First-principles data

compound & symmetry & method & remark & result & experimental value \\
\hline
magnesia & F-43m, #216 & DFT (r2SCAN) & - & volume per atom 11.9 Å^3/atom & MgO (Fm-3m): volume 9.35 Å³/atom (300 K, diffraction) \\
hexagonal molybdenum disilicide & - & r2SCAN+D3(BJ) & - & calculated band gap 0.15 eV & - \\
Mo2RuNi & Pmm2 & DFT (LDA) & doubtful: it includes the strain energy of another functional's geometry & total energy with respect to the P4/mmm structure 46.33 meV/atom & - \\
Ti$_{3}$V$_{3}$C$_{4}$Si$_{2}$ & P3m1, #156 & DFT (r2SCAN) & - & bulk resistivity at room temperature 20.2 micro-ohm cm & - \\
Au$_{5}$Cu & P4/mmm, #123 & DFT (PBEsol) & - & lowest q = 0 optical phonon frequency ν$_{opt}$ (minus sign if imaginary) 39.28 1/cm & - \\
YScAg$_{4}$ & C2/m, #12 & SevenNet-0 (machine-learned potential) & - & formation energy from the elements -0.31 eV/atom & - \\
AgCuAl$_{2}$Te$_{4}$ & I-42m, #121 & hybrid DFT (HSE06) & - & directionally averaged hole effective mass (harmonic mean) 0.295 mₑ & - \\
HfNi$_{2}$Si$_{2}$ & Fmmm, #69 & hybrid DFT (HSE06) & - & electronic density of states near the Fermi level (within about 0.4 eV) 0.355 states/eV per atom & - \\